Crystal  Symmetry  experiment  Method  Remark  K/G  Speed of longitudinal sound waves [km s⁻¹]  Shear-wave speed cs [km s⁻¹]  Mean sound velocity vm [km s⁻¹]  Debye temperature TD [K]  Theoretical minimum κL [W/(m K)]
rhombohedral BaGa2As2O7  R32  -  r2SCAN meta-GGA  -  3.29  4.64  2.16  2.43  280  0.74
trigonal LaMgPd2Ga2  P-3m1  -  r2SCAN meta-GGA  metallic, and in good metals electrons carry most of the heat  2.63  4.30  2.16  2.42  266  0.66
Y3Cu2Ga  P4/mmm  -  r2SCAN meta-GGA  metallic, and in good metals electrons carry most of the heat  1.98  4.52  2.48  2.77  296  0.68
monoclinic Al2Si2O5(OH)4  Cc  Al2Si2O5(OH)4 (P1): Debye temperature 500 K (powder, calorimetric, adiabatic calorimetry); Al2Si2O5(OH)4 (kaolinite, P1): longitudinal speed of sound 5.51 km/s, transverse speed of sound 2.84 km/s  r2SCAN+rVV10  -  2.16  5.85  3.13  3.50  492  1.5
monoclinic La4GaPS2  P2/m  -  r2SCAN+rVV10  metallic, and in good metals electrons carry most of the heat  1.82  4.74  2.67  2.97  293  0.62
orthorhombic Ba2Ag5Ga5  Amm2  -  r2SCAN meta-GGA  metallic, and in good metals electrons carry most of the heat  2.21  3.54  1.88  2.10  223  0.52
orthorhombic Ru5IrGa6  Immm  -  r2SCAN meta-GGA  metallic, and in good metals electrons carry most of the heat  2.25  5.66  2.99  3.35  418  1.1
orthorhombic LaAg5Al7  Imm2  -  r2SCAN meta-GGA  metallic, and in good metals electrons carry most of the heat  1.77  5.27  2.99  3.33  378  0.91
orthorhombic IrAsSe  Pca21  -  r2SCAN meta-GGA  -  1.51  5.39  3.19  3.53  403  0.96
rhombohedral NH4MnAs3S6  R3  -  r2SCAN meta-GGA  -  1.74  3.60  2.05  2.28  258  0.62
rhombohedral Zr2Ti3Ru  R-3m  -  r2SCAN meta-GGA  metallic, and in good metals electrons carry most of the heat  2.75  5.54  2.74  3.08  349  0.89
hexagonal Er2RhSi3  P63/mmc  -  r2SCAN meta-GGA  metallic, and in good metals electrons carry most of the heat  1.49  5.34  3.18  3.52  396  0.93
rhombohedral Mn3Co2  R-3m  -  r2SCAN meta-GGA  metallic, and in good metals electrons carry most of the heat  1.55  5.48  3.23  3.58  461  1.2
rhombohedral Zn2Al3CrO8  R-3m  -  r2SCAN+U  -  2.00  8.49  4.65  5.18  725  2.2
hexagonal Sc3NiAl3Sn2  P-62m  -  r2SCAN meta-GGA  metallic, and in good metals electrons carry most of the heat  1.66  5.67  3.27  3.63  405  0.95
LiPdPaTe3  P21/m  -  r2SCAN+rVV10  -  1.72  2.75  1.57  1.75  176  0.38
orthorhombic La3Ir2Pt2Si4  Immm  -  r2SCAN meta-GGA  metallic, and in good metals electrons carry most of the heat  2.31  4.72  2.47  2.76  304  0.73
monoclinic La3ScMg  C2/m  -  r2SCAN meta-GGA  metallic, and in good metals electrons carry most of the heat  1.62  2.99  1.74  1.93  182  0.36
monoclinic Y5Rh  C2/m  -  r2SCAN meta-GGA  metallic, and in good metals electrons carry most of the heat  1.76  4.02  2.28  2.54  246  0.51
anhydrous carnotite (KUVO6)  -  -  r2SCAN meta-GGA  -  2.17  3.66  1.95  2.18  254  0.65
rhombohedral Mg2PtCu3  R-3m  -  r2SCAN meta-GGA  metallic, and in good metals electrons carry most of the heat  2.18  4.93  2.63  2.94  357  0.95
tetragonal Ca2NiAl4Si2  I4/mmm  -  r2SCAN meta-GGA  metallic, and in good metals electrons carry most of the heat  1.40  7.02  4.25  4.69  527  1.2
tetragonal La2Pd5Ge2  P4/mmm  -  r2SCAN meta-GGA  metallic, and in good metals electrons carry most of the heat  3.11  4.16  1.98  2.22  247  0.63
triclinic SrAs2S4  P1  -  r2SCAN+rVV10  -  2.58  3.36  1.70  1.90  193  0.43
rhombohedral La3Pt7B2  R-3m  -  r2SCAN meta-GGA  metallic, and in good metals electrons carry most of the heat  2.62  4.19  2.11  2.37  272  0.70
HfTi5C3  C2/m  -  r2SCAN meta-GGA  metallic, and in good metals electrons carry most of the heat  1.71  7.43  4.26  4.73  588  1.5
monoclinic Ti3TaC  C2/m  -  r2SCAN meta-GGA  metallic, and in good metals electrons carry most of the heat  2.67  5.74  2.87  3.22  388  1.0
triclinic Ba2Co2Ge2N  P-1  -  r2SCAN meta-GGA  metallic, and in good metals electrons carry most of the heat  1.93  3.82  2.11  2.36  252  0.58
triclinic P2N7H12Br  P-1  -  r2SCAN+rVV10  -  2.08  3.74  2.02  2.26  315  0.95
orthorhombic Na3PaS4  Cmmm  -  r2SCAN meta-GGA  -  1.66  4.21  2.43  2.70  283  0.63
monoclinic Ba2Ru3O8  C2/m  -  r2SCAN meta-GGA  -  3.82  5.15  2.27  2.56  309  0.89
triclinic C18H24Au2Cl2N8P2  P-1  -  r2SCAN+rVV10  -  3.72  2.64  1.18  1.33  178  0.57